First-principles data

formula; symmetry; measured; theory; volume per atom [Å^3/atom]
KSbO3; I4132; KSbO3 (R-3): volume = 15.11 Å³/atom (diffraction); r2SCAN; 14.9
VReCl₆; #162; -; r2SCAN+U; 26.2
NaCu₂F₆; #15; -; r2SCAN; 11.1
Mn₅ZrSi₈O₂₄; #21; -; r2SCAN+U+rVV10; 10.7